DFT results

Within DFT-PBEsol, TaCoAl2 (Fmmm) (uniaxial strain ∥ [010]: +1.6%, transverse dimensions constant) is found to have a magnetic moment of 0.00 μB per atom.

Within PET-OMAD-S+D3(BJ) (machine-learned potential), defect chalcopyrite CdGa2Te4 (I-4) (-2% biaxial strain in the (100) plane) is found to have a volume of 29.0 Å³ per atom. Experiment gives unstrained CdGa2Te4 (I-4) a volume of 31.32 Å³/atom (diffraction).

Within DFT-r2SCAN, a 2D slab of ordered Sn0.5Ge0.5S is found to have a calculated smallest direct gap of 1.694 eV.

In3N2Sb (P3m1) was studied in DFT-PBEsol, where its volume equals 19.9 Å³ per atom.

Within RPBE, Ni (Fm-3m) (-0.8% uniaxial strain along [001]) is found to have a magnetic moment of 0.61 μB per atom. In the lab, unstrained Ni (Fm-3m) shows a saturation moment per atom of 0.6 μB (bulk value).

tetragonal Zn3P2 (under uniaxial strain of -3% in the [110] direction) was studied in DFT-PBE (remark: doubtful: the gap is so narrow that the bands may be inverted), where its hole mass (harmonic mean over directions) equals 0.187 m_e.

CsGaSeTe (Fmmm) was studied in DFT-PBE, where its calculated band gap equals 1.27 eV.

Within rigid-ion Morse (force field), cubic perovskite SrSnO3 (8 GPa) is found to have a volume of 12.9 Å³ per atom. In experiments on SrSnO3 (Pnma) at ambient pressure, the volume is 13.13 Å³/atom (diffraction).